filled skutterudite CeRu4P12 by BLYP => a-axis length 8.245 angstrom [observed: a = 8.042 Å (polycrystal, X-ray diffraction)]
tetragonal Fe2B by revTPSS => a-axis length 5.005 angstrom, c-axis length 4.191 angstrom [observed: a = 5.109, c = 4.248 Å (CuAl2 type)]
NaCl-type LiI by LAK => a-axis length 6.106 angstrom [observed: a = 6.012 Å (300 K)]
cubic antiperovskite MgNi3C by revPBE => a-axis length 3.843 angstrom [observed: a = 3.811 Å (295 K, time-of-flight neutron powder diffraction)]